- Ga2AlBSb4 [#156]: r2SCAN meta-GGA atomic volume 26 A^3/atom
- ScHfS [#129]: DFT (PBEsol) atomic volume 19 A^3/atom
- FeSb2 [I4/mcm]: PET-OMat-S (machine-learned potential) atomic volume 20 A^3/atom; vs lab value: FeSb2 (Pnnm): volume = 20.32 Å³/atom (diffraction)
- γ′-trinickel aluminide: r2SCAN meta-GGA atomic volume 11 A^3/atom
- KCuI2 [#122]: r2SCAN meta-GGA atomic volume 35 A^3/atom
- Ca2ZrSnN4 [#10], at 4 gigapascals: r2SCAN meta-GGA atomic volume 13 A^3/atom
- FeRuCuAl3 [I4/mmm]: HSE06 hybrid DFT atomic volume 13 A^3/atom
- W2Mn3CoGa2 [#107]: DFT (PBEsol) atomic volume 12 A^3/atom